Calculated properties

1. GaAlO3 [R3c]: PBEsol theoretical widest gap in the density of states around EF 3.873 eV, theoretical occupied-unoccupied gap 3.873 eV; vs measured: GaAlO3 (alloy, R-3c): band gap = 6.45 eV (film, XPS energy-loss onset)
2. AlSi2TaO8 [No. 119], neutral native O interstitial, supercell of 24 atoms: HSE06@PBE theoretical widest gap in the density of states around EF 5.346 eV, theoretical occupied-unoccupied gap 5.346 eV
3. KBr [No. 166], substitutional S on the Br site, -2.4% biaxial strain in the (111) plane, 1/16 doping: HSE06 theoretical widest gap in the density of states around EF 2.799 eV, theoretical occupied-unoccupied gap 1.958 eV, total spin moment ms of the cell 1 μB, maximum site-projected spin moment 0.509 μB; vs measured: undoped KBr (rock salt, Fm-3m): band gap = 7.4 eV (mostly low-temperature values)
4. rhombohedral alite (Ca3SiO5): HSE06 theoretical widest gap in the density of states around EF 4.826 eV, theoretical occupied-unoccupied gap 4.826 eV
5. SrBiS2F, neutral F-site vacancy in a sheet, supercell of 20 atoms: PBEsol theoretical widest gap in the density of states around EF 0.998 eV, theoretical occupied-unoccupied gap 0.000 eV
6. Zr2SiGeO8 [C2], neutral Zr vacancy (site 2 of 2), 24-atom cell: r2SCAN theoretical widest gap in the density of states around EF 2.791 eV, theoretical occupied-unoccupied gap 0.213 eV
7. Mg2CdSe2S [No. 36], substitutional As on the Se site, with 8.33% arsenic: HSE06+D3(BJ) theoretical widest gap in the density of states around EF 1.451 eV, theoretical occupied-unoccupied gap 1.282 eV, total spin moment ms of the cell 1 μB, maximum site-projected spin moment 0.328 μB
8. Al2PAs [No. 31], neutral Al-site vacancy (next to 3 As and 1 P), supercell of 32 atoms: PBEsol (remark: doubtful: the moment doesn't fit the electron count, so bands are partly filled on this k-mesh) theoretical widest gap in the density of states around EF 0.838 eV, theoretical occupied-unoccupied gap 0.000 eV
9. InGaAl2O6 [No. 8]: PBE+D3(BJ) theoretical widest gap in the density of states around EF 2.533 eV, theoretical occupied-unoccupied gap 2.533 eV
10. Be5O4S [No. 160]: PBEsol theoretical widest gap in the density of states around EF 0.668 eV, theoretical occupied-unoccupied gap 0.668 eV
11. SnGe2N4 [No. 11], substitutional Ga on the Ge site (site 1 of 2), 1/12 substitution: PBE0 theoretical widest gap in the density of states around EF 1.664 eV, theoretical occupied-unoccupied gap 1.043 eV, total spin moment ms of the cell 1 μB, maximum site-projected spin moment 0.418 μB
12. Zn3S2Se [P3m1], neutral Se vacancy (site 1 of 2), 36-atom cell: HSE06@PBE theoretical widest gap in the density of states around EF 2.486 eV, theoretical occupied-unoccupied gap 2.486 eV
13. CrF3 [No. 167]: mBJ theoretical widest gap in the density of states around EF 3.732 eV, theoretical occupied-unoccupied gap 3.732 eV
14. LiAsSe2 [C2/m]: HSE06@PBE theoretical widest gap in the density of states around EF 0.749 eV, theoretical occupied-unoccupied gap 0.749 eV; vs measured: LiAsSe2 (Cc): band gap = 1.11 eV (powder)
15. willemite-II Si3N4, neutral N-site vacancy, supercell of 28 atoms: PBE theoretical widest gap in the density of states around EF 1.829 eV, theoretical occupied-unoccupied gap 0.000 eV; vs measured: undoped Si3N4 (Fd-3m): band gap = 4.85 eV (powder, soft X-ray emission and absorption)
16. CuSbS2 [No. 62]: HSE06 theoretical widest gap in the density of states around EF 1.489 eV, theoretical occupied-unoccupied gap 1.489 eV; vs measured: band gap = 1.5 eV (direct, p-type)